Computed values

HSE06 hybrid DFT predicts that Mg$_4$V$_2$O$_9$ in P-3c1, No. 165 has a computed band gap of 3.5 eV.

r2SCAN+U predicts that TiWO$_5$ in C2, No. 5 has a computed band gap of 2.8 eV.

HSE06 hybrid DFT gives K$_2$Ba$_5$F$_{12}$ in R-3m, No. 166 a computed band gap of 7.7 eV.

r2SCAN+rVV10 gives 4H-InAs in P6$_3$mc, No. 186 a computed band gap of 0.2 eV. In experiments on InAs (F-43m), the band gap is 0.36 eV.

r2SCAN+rVV10 gives LiCaTeI in P-3m1, No. 164 a computed band gap of 3.1 eV.

DD-r2SCANH with spin-orbit coupling gives Li8Ba3Sr3Si4N12 in P2 a computed band gap of 3.5 eV.

HSE06 hybrid DFT predicts that Na$_3$Li$_3$Nb$_2$F$_{12}$ in Ia-3d, No. 230 has a computed band gap of 2.3 eV.

HSE06+D3 gives Lu$_2$MgAl$_4$Te$_4$S$_6$ in P-3m1, No. 164 a computed band gap of 2.6 eV.

HSE06 hybrid DFT predicts that Bi$_8$In$_3$IrTa$_3$SbO$_{28}$ in P1, No. 1 has a computed band gap of 2.4 eV.

HSE06 hybrid DFT gives Sn4Cd2Ag8GdLiSe8S8 in C2, monoclinic a computed band gap of 1.2 eV.

DD-r2SCANH with spin-orbit coupling predicts that orthorhombic Bi$_5$O$_7$I has a computed band gap of 3.6 eV. Experiment gives Bi5O7I (Ibca) a band gap of 2.59 eV (orthorhombic, powder, UV-Vis diffuse reflectance).

r2SCANh gives Na$_4$RuIr$_3$Si$_4$ in P-42m, No. 111 a computed band gap of 0.0 eV.

r2SCAN+rVV10 predicts that Sr$_2$Ga$_2$Se$_5$ in Pbca, No. 61 has a computed band gap of 2.3 eV.

DD-RSH-CAM with spin-orbit coupling gives Ba$_2$GaSbO$_6$ in Fm-3m, No. 225 a computed band gap of 3.3 eV.

r2SCAN meta-GGA gives Sn$_3$Ta$_7$O$_{20}$ in C2/c, No. 15 a computed band gap of 0.0 eV.

HSE06 hybrid DFT predicts that Cs$_2$Ag$_3$Cu$_3$Ge$_8$Si$_6$S$_{24}$ in R3, No. 146 has a computed band gap of 2.8 eV.